Compound, Symmetry, System, lab value, Theory, Remark, Result
BAl5N5P, P3m1, +1.6% uniaxial strain along [0001], -, PET-OMat-S (machine-learned potential), -, "energy relative to the unstrained cell 2.932 meV/atom; uniaxial stress, positive in tension 5.336 GPa"
Ta, Im-3m, -, -, RPBE, -, density of states within about 0.2 eV of the Fermi level 1.357 states/eV per atom; mean Fermi velocity 5.803 10⁵ m/s
Li2TiWO6, P4/m, -, -, GGA-PBEsol, -, density 5.378 g/cm³; mean distance to the nearest neighbour 1.987 Å; lattice constant a 5.255 Å; lattice constant c 3.819 Å; mean distance from the Ti site to its 6 nearest neighbours 1.949 Å
SnGe7, R3, +3.6% biaxial strain in the (0001) plane, -, GGA-PBE, -, "density of states within about 0.2 eV of the Fermi level 0.341 states/eV per atom; energy relative to the unstrained cell 15.46 meV/atom; mean in-plane stress, positive in tension 2.749 GPa"
magnesium silicon nitride, R-3m, -, MgSiN2 (Pna21): band gap 5.6 eV (X-ray emission and absorption), HSE06@PBE, -, calculated band gap 5.55 eV
PbSiGe2, P2, on the lattice of SnSiGe2, -, LDA, -, density of states within about 0.2 eV of the Fermi level 0.397 states/eV per atom; mean Fermi velocity 10.22 10⁵ m/s
LiO4Br, -, sheet, -, SevenNet-0 (machine-learned potential), -, mean in-plane Young's modulus of the sheet 18.24 N/m
BST 50/50, Fm-3m, -0.75% biaxial strain in the (001) plane, -, MACE-MPA-0 (machine-learned potential), -, volume 12.6 Å³ per atom
α-Sr2VO4, I4/mmm, -0.75% biaxial strain in the (110) plane, -, optB86b-vdW, -, net magnetic moment 0.12 μB per atom
iron(III) oxychloride, P2/c, -1% uniaxial strain along [100], unstrained FeOCl (Pmmn): band gap 1.9 eV, LDA+U, -, calculated band gap 1.82 eV
HfSnS2Se2, -, "2D slab, on the lattice of HfTiS2Se2", -, GGA-PBEsol, -, density of states within about 0.2 eV of the Fermi level 0.182 states/eV per atom
B2 caesium iodide, -, -, band gap 6.4 eV, TASK, -, calculated band gap 6.42 eV
NaLiNbO2, Cm, -, -, GGA-PBE, -, mean distance from the Nb site to its 6 nearest neighbours 2.211 Å
MoSeTe, -, 2D slab, -, HSE, doubtful, electron affinity 4.12 eV
HfTaNbN3, Cm, +3.38% shear strain between [001] and [010], -, GGA-PBE, -, density of states within about 0.4 eV of the Fermi level 0.320 states/eV per atom; energy relative to the unstrained cell 6.587 meV/atom; shear stress 5.699 GPa
half-Heusler magnesium silver antimonide, -, -, MgAgSb (I-4c2): volume 22.27 Å³/atom (diffraction), GGA-PBEsol, -, volume 22.6 Å³ per atom